formula  symmetry  case  observed  theory  remark  result
Ca$_3$Al$_2$Te$_6$  R3, #146  -3% biaxial strain in the (0001) plane, other dimensions held  -  vdW-DF3-opt2  -  theoretical lowest direct band-gap energy E$_{dir}$ 1.319 eV
Ba2MgCdPt4In2  C222  -  -  HISS+SOC  -  density of electronic states g(E) within roughly 0.4 eV on either side of the Fermi level 0.395 states/eV per atom; enthalpy of mixing ΔH$_{mix}$ from the I$\bar{4}$m2 end members BaMgPt$_2$In and BaCdPt$_2$In -1.982 meV atom⁻¹
Au$_2$Ga$_2$Sn  P$\bar{3}$m1, #164  -  -  PET-OMat-S (machine-learned potential)  -  E$_{form}$ -0.19 eV atom⁻¹
Ti$_2$Al  I4/mcm, #140  -  -  r2SCAN+rVV10  -  density of electronic states g(E) within roughly 0.2 eV on either side of the Fermi level 1.040 states/eV per atom
Lu5N4  R-3m  -  -  rVV10  -  mean atomic volume 15.4 Å^3/atom
cubic Sr$_2$Si  -  -  -  r²SCAN  -  orientation-averaged phonon thermal conductivity at 300 K 6.862 W/m·K; mean κ$_{lat}$ of the monoisotopic crystal at T = 300 K 6.918 W/m·K
CuInBi  P6$_3$mc, #186  -  -  r²SCAN  -  lowest ω$_{opt}$(Γ) (< 0 if imaginary) 32.88 cm^-1
CuSn$_2$  Fm$\bar{3}$m, #225  -  -  HSE  -  E$_{form}$ 0.07 eV atom⁻¹
BaZn$_2$P$_2$  P$\bar{3}$m1, #164  on the lattice of SrZn2P2  -  HSE06@PBE  -  theoretical band gap E$_g$ 1.08 eV
In$_3$Ga$_5$Sb$_8$  R3m, #160  -  -  HSE  -  theoretical band gap E$_g$ 0.21 eV
VMo$_4$  R$\bar{3}$m, #166  -  -  PET-OMat-S (machine-learned potential)  -  bulk modulus 239 GPa
LuTi$_2$TaO$_8$  I$\bar{4}$m2, #119  -  -  r²SCAN  -  lowest ω$_{opt}$(Γ) (< 0 if imaginary) 108.1 cm^-1; orientation-averaged phonon thermal conductivity at 300 K 2.953 W/m·K; κ$_{lat}$ ⊥ c at 300 K 2.808 W/m·K; c-axis κ$_{lat}$ at 300 K 3.241 W/m·K; mean κ$_{lat}$ of the monoisotopic crystal at T = 300 K 2.954 W/m·K
NaMgSb  F$\bar{4}$3m, #216  -  -  MACE-MPA-0 (machine-learned potential)  -  longitudinal sound velocity v$_l$ (polycrystalline) 4.318 km/s; polycrystalline transverse sound velocity 2.210 km/s; θ$_D$^el 243.2 K
ZrS  P4/nmm  -1.6% biaxial strain in the (110) plane  -  HSE12s  doubtful  mean Fermi speed 5.227 10⁵ m/s
BaSr$_3$ZnCd  Amm2, #38  -  -  r2SCAN+SOC  -  E$_{form}$ -0.18 eV atom⁻¹
Cs2K2Mg4SbP3  I4mm  -  -  r²SCAN  -  mean atomic volume 29.5 Å^3/atom
Ga$_4$NAs$_3$  Amm2, #38  on the lattice of Al4NAs3  -  WC  -  density of electronic states g(E) within roughly 0.2 eV on either side of the Fermi level 0.137 states/eV per atom
VTa$_2$NbC$_4$  Cmmm, #65  -  -  GGA-PBEsol  -  density of electronic states g(E) within roughly 0.2 eV on either side of the Fermi level 0.387 states/eV per atom; Hill-averaged shear modulus G$_H$ 224.3 GPa; Hill Young's modulus E$_H$ 548.4 GPa; Poisson's ratio ν$_H$ in the Hill approximation 0.223; longitudinal sound velocity v$_l$ (polycrystalline) 7.567 km/s; polycrystalline transverse sound velocity 4.521 km/s
scheelite-type CaWO$_4$  -  -  density = 6.06 g/cm³ (scheelite, 298 K), a = 5.24, c = 11.38 Å (scheelite)  r²SCAN  -  ρ$_{calc}$ 6.135 g cm⁻³; average nearest-neighbour interatomic distance 1.897 angstrom; cell length a 5.243 angstrom; lattice parameter c 11.34 angstrom; mean separation ⟨d⟩ between calcium and its 8 closest neighbors 2.453 angstrom
In2Al5Sb4As3  R3m  -  -  GGA-PBEsol  -  theoretical lowest direct band-gap energy E$_{dir}$ 0.290 eV
Pt$_5$Cu  Cmmm, #65  -  -  MACE-MPA-0 (machine-learned potential)  -  mean atomic volume 15.0 Å^3/atom
GaAl$_2$Sb$_3$  Pmn2$_1$, #31  -  -  vdW-DF3-opt2  doubtful: it includes the strain energy of another functional's geometry  E$_{form}$ -0.16 eV atom⁻¹
LaFeSi3  I4mm  -  -  HSE  -  density of electronic states g(E) within roughly 0.2 eV on either side of the Fermi level 0.315 states/eV per atom; Hill-averaged shear modulus G$_H$ 76.10 GPa; Hill Young's modulus E$_H$ 189.2 GPa; c$_{11}$ 217.5 GPa; c$_{12}$ 71.57 GPa; c$_{13}$ 76.10 GPa
Sr$_2$SBr$_2$  R$\bar{3}$m, #166  -  -  vdW-DF3-opt2  -  c$_{33}$ 24.69 GPa; c$_{44}$ 7.88 GPa; Poisson's ratio ν$_H$ in the Hill approximation 0.270
YScInAl  P4mm, #99  -  -  r²SCAN  -  mean atomic volume 22.8 Å^3/atom
BaSr$_3$Ag$_4$Sb$_4$  C2/m, #12  -  -  GGA-PBEsol  -  Hill-averaged shear modulus G$_H$ 29.58 GPa; Hill Young's modulus E$_H$ 73.49 GPa; Poisson's ratio ν$_H$ in the Hill approximation 0.242; longitudinal sound velocity v$_l$ (polycrystalline) 3.664 km/s; polycrystalline transverse sound velocity 2.137 km/s; θ$_D$^el 231.9 K
MgCa$_3$O$_4$  P$\bar{4}$3m, #215  -  -  HSE  -  lowest ω$_{opt}$(Γ) (< 0 if imaginary) 169.1 cm^-1
V$_3$Pd$_2$  I4/mmm, #139  -  -  LDA  -  density of electronic states g(E) within roughly 0.2 eV on either side of the Fermi level 0.888 states/eV per atom
AlVO$_4$  F$\bar{4}$3m, #216  at 1.5 GPa  -  GW (G₀W₀@PBE)  -  theoretical band gap E$_g$ 6.54 eV
TiO$_2$-II  -  -  a = 4.531, b = 5.501, c = 4.906 Å (powder, on the paper's own axes), density = 4.33 g/cm³ (columbite TiO2-II)  r²SCAN  -  cell length a 4.546 angstrom; unit cell dimension b 5.513 angstrom; lattice parameter c 4.894 angstrom; ρ$_{calc}$ 4.325 g cm⁻³; average nearest-neighbour interatomic distance 1.869 angstrom; shortest Ti–neighbor distance in the first coordination shell 1.869 angstrom
β-BeO  -  -  volume = 6.97 Å³/atom (diffraction)  PET-MAD-S 1.6 (machine-learned potential)  -  mean atomic volume 7.1 Å^3/atom
LaAgCu$_4$  F$\bar{4}$3m, #216  -  -  GGA-PBEsol  -  lowest ω$_{opt}$(Γ) (< 0 if imaginary) 99.55 cm^-1; electron-phonon coupling constant λ 0.243; electron mean free path λ (300 K) 9.302 nm